DFT results

Compound	Space group	Case	Method	Remark	Result	measured
NiSi2	Fm-3m	Rh substituting for Ni, 1 in 8	rMS-RPBEl	-	density of states within about 0.4 eV of the Fermi energy 0.267 states/eV per atom	-
hexagonal S2 Sn1 Zn1	P6$_3$mc, #186	-	rVV10	-	m$_e$* 0.33 m_0	-
orthorhombic Ag3 As1 S4(100) surface	Pmn2$_1$, #31	7.7 Å film	MS0	-	EA 4.01 eV	-
monoclinic Au1 Ca1 Sc1 Te3(110) surface	P2$_1$/m, #11	10.9 Å film	DFT-HSE06	-	calculated E$_{gap}$ 1.38 eV	-
monoclinic Cu4 Pt3	C2/m, #12	-	DFT-PBEsol	-	density of states within about 0.2 eV of the Fermi energy 0.581 states/eV per atom	-
trigonal Ge7 Mn1 Ti9	P$\bar{3}$1m, #162	far pair	DFT-PBEsol	-	density of states within about 0.4 eV of the Fermi energy 0.668 states/eV per atom; DOS spin polarization near E$_F$ 0.66 %; net magnetic moment of the simulation cell (spin only) 0.653 Bohr magnetons; highest spin moment of any atom 0.429 Bohr magnetons; energy change ΔE on forming the pair from isolated defects -0.244 eV	-
trigonal Hf1 Se1 Te1	P3m1, #156	As$_{\mathrm{Se}}$ center (site 1 of 4), 1 in 16	DFT (LDA)	-	density of states within about 0.4 eV of the Fermi energy 0.237 states/eV per atom	-
6H-ZnS	-	boron atom occupying a zinc lattice site (site 2 of 3), 1 in 18	PBE0	doubtful: the run may have ended in a false, metastable or unconverged electronic or spin state	net magnetic moment of the simulation cell (spin only) 0.000 Bohr magnetons; highest spin moment of any atom 0.000 Bohr magnetons	-
Rh2PtIn	I4/mmm	(100) surface, 6.0 Å film	MS-B86bl	-	calculated E$_{gap}$ 0.00 eV	-
orthorhombic S3 Sr1(010) surface	Aea2, #41	8.1 Å film	DFT-HSE06	-	average nearest-neighbor distance 2.289 angstrom; distance between the top and bottom atomic planes of the slab 6.795 angstrom; shortest interatomic distance 2.061 angstrom	-
tetragonal As4 P1 Sn5(100) surface	I4/mmm, #139	8.0 Å film	MACE-MPA-0 (machine-learned potential)	-	specific surface energy 0.35 J/m²	-
ZrTi2Sn2Se10	C2/m	-	r²SCAN+D3(BJ)	-	formation enthalpy -0.98 eV/atom	-
monoclinic Al1 Co2 Ni1 Pt2	C2/m, #12	-	DFT-PBEsol	-	cell volume per atom 12.5 Å3/atom	-
tetragonal Al3 Cu2 Ni1(101) surface	P4/mmm, #123	11.2 Å film	DFT-HSE06	-	density of states within about 0.2 eV of the Fermi energy 0.261 states/eV per atom	-
monoclinic O4 Sn3	P2$_1$/c, #14	Ti$_{\mathrm{Sn}}$ center (6-fold site), 1 in 12	r²SCAN+rVV10	-	lattice constant a 8.113 angstrom; length of lattice vector b 4.828 angstrom; unit-cell parameter c 5.708 angstrom; mean dopant–neighbour distance over the 6 closest atoms 1.977 angstrom; change in average atomic volume -1.419 %	-
monoclinic Bi1 Cs2 La1 Se4	P2/m, #10	Pb$_{\mathrm{Bi}}$ center, 1 in 4	DFT-HSE06	-	calculated max. energy gap near E$_F$ 2.114 eV; calculated HOMO-LUMO gap 0.000 eV	-
D022 NbAl3	I4/mmm	Co substituting for Al (site 2 of 2), 1 in 27	DFT-HSE06	-	substitution energy 0.89 eV	-
orthorhombic Nb5 Ni1(010) surface	Cmmm, #65	13.2 Å film	DFT-HSE06	-	density of states within about 0.2 eV of the Fermi energy 0.915 states/eV per atom	-
hexagonal Ba1 Ga4 Mg6	P$\bar{6}$m2, #187	neutral V$_{\mathrm{Ga}}$ center (9-fold site), 33-atom cell	MS1	-	density of states within about 0.4 eV of the Fermi energy 0.363 states/eV per atom	-
cubic Cr1 Mn1 Si1 V1	F$\bar{4}$3m, #216	neutral Vac$_{\mathrm{V}}$ center, 32-atom cell	DFT-r2SCAN	doubtful	density of states within about 0.4 eV of the Fermi energy 0.466 states/eV per atom; DOS spin polarization near E$_F$ -89.29 %; net magnetic moment of the simulation cell (spin only) 21 Bohr magnetons; highest spin moment of any atom 2.350 Bohr magnetons	-
In2GaN3	P-4m2	-	DFT-HSE06	-	calculated max. energy gap near E$_F$ 1.043 eV; calculated HOMO-LUMO gap 1.043 eV	-
AuAgIn	I4mm	(110) surface, 7.6 Å film	MVS	-	density of states within about 0.2 eV of the Fermi energy 0.393 states/eV per atom	-
orthorhombic Co4 Mo1 Pt2 Ta1	Amm2, #38	-	DFT-r2SCAN	-	density of states within about 0.4 eV of the Fermi energy 0.554 states/eV per atom; DOS spin polarization near E$_F$ 8.61 %; highest spin moment of any atom 1.231 Bohr magnetons	-
tetragonal Al3 Fe2 Mn1(101) surface	P4/mmm, #123	5.4 Å film	DFT-PBEsol	-	work function φ 4.28 eV	-
monoclinic N6 Ta1 Ti5	C2/m, #12	-	r²SCAN+D3(BJ)-ATM+SOC	doubtful: it includes the strain energy of another functional's geometry	formation enthalpy -1.87 eV/atom	-
rhombohedral H1 N1 Sr2(10$\bar{1}$0) surface	R$\bar{3}$m, #166	5.4 Å film	DFT-HSE06	-	calculated E$_{gap}$ 0.53 eV	-
PtPdSi2	Pmc21	(010) surface, 6.0 Å film	DFT-r2SCAN	-	work function φ 4.98 eV	-
monoclinic O3 V2(100) surface	C2/m, #12	5.0 Å film	DFT-r2SCAN	-	density of states within about 0.2 eV of the Fermi energy 0.665 states/eV per atom	-
Ba4SrAu5	P4/mmm	(110) surface, 11.0 Å film	DFT-r2SCAN	-	work function φ 2.34 eV	-
hexagonal C2 Ga1 Se1 Ti4(11$\bar{2}$0) surface	P$\bar{6}$m2, #187	6.3 Å film	DFT-PBEsol	-	work function φ 3.59 eV	-
hexagonal Ba5 Ga5 Sn1	P$\bar{6}$m2, #187	-	DFT-r2SCAN	-	lattice constant a 5.997 angstrom; unit-cell parameter c 11.00 angstrom	a = 5.995, c = 10.86 Å (diffraction)
trigonal Mg1 O3 Zn2(11$\bar{2}$0) surface	P$\bar{3}$m1, #164	9.0 Å film	TM	-	EA 4.25 eV	-